DFT results

NaMgAs (sodium magnesium arsenide) (#129); DFT (r2SCAN); atomic volume: 23 Å³/atom [measured: volume = 23.26 Å³/atom (diffraction)]
Li2GeBr4 (#62); r2SCAN+rVV10; volumetric mass density: 3.74 g/cm3; crystal binding energy relative to isolated atoms: 3.09 eV/atom
Tl2PbBi2O6 (thallium lead bismuth oxide) (#147); r2SCAN+rVV10; atomic volume: 20 Å³/atom
intermetallic HfTi3Os4 (#229); DFT (r2SCAN); enthalpy of formation: -0.8 eV/atom